DFT results

ordered W0.75Mo0.25S0.25Se1.75 (P3m1), biaxially strained by +2% in the (0001) plane, cell otherwise fixed | optB88-vdW | theoretical Eg (direct) 0.921 eV
In3PAsSb (Cm), (001) in-plane biaxial strain of -3.6% | DFT (PBE) | first-shell P bond distance (max.) 2.600 Å | strain along the (001) plane normal 3.246 %
TiAl2 (Fm-3m), fixed PtAl2 cell | DFT (PBEsol) | lowest zone-center optical phonon frequency (negative if imaginary) 295.6 cm-1
Lu2YN3 (Immm) | optB88-vdW | cell volume per atom 13.8 Å3/atom
NaNbN2 (R-3m), +2% biaxial strain in the (0001) plane | DFT (PBEsol) (remark: doubtful) | hole eff. mass (directional harmonic avg.) 0.304 m_0
TiNbN2 (C2/m) | PET-OMAD-S (machine-learned potential) | cell volume per atom 9.9 Å3/atom
Si4GeC3 (P-43m), -3% biaxial strain in the (110) plane, other dimensions held | DFT (PBE) (remark: doubtful) | strain-induced change in total energy 31.09 meV atom⁻¹
wurtzite MgO (P63mc) | DFT (PBE) (remark: without LO-TO splitting) | maximum zone-center phonon frequency (no LO-TO splitting) 522 cm-1 [measured: MgO (rocksalt, Fm-3m): highest zone-centre phonon = 401 cm⁻¹ (powder, IR absorption)]
tantala (Cmmm) | DFT (PBEsol) | theoretical Eg (direct) 2.779 eV [measured: Ta2O5 (Amm2): band gap = 4.0 eV (powder, diffuse reflectance)]
PdCu5Sn2 (Pmm2) | RPBE | electronic density of states near the Fermi level (within about 0.2 eV) 0.308 states/eV per atom
SnSi3O8 (C2) | HSE06 hybrid DFT | theoretical band-gap energy 5.41 eV
SiCO4 (P4/nbm) | DFT (PBE) (remark: doubtful: the cell is unstable against strain in DFT) | single-crystal elastic constant C11 -140.9 GPa | single-crystal elastic constant C12 811.6 GPa | single-crystal elastic constant C13 96.29 GPa | single-crystal elastic constant C33 719.0 GPa | single-crystal elastic constant C44 86.36 GPa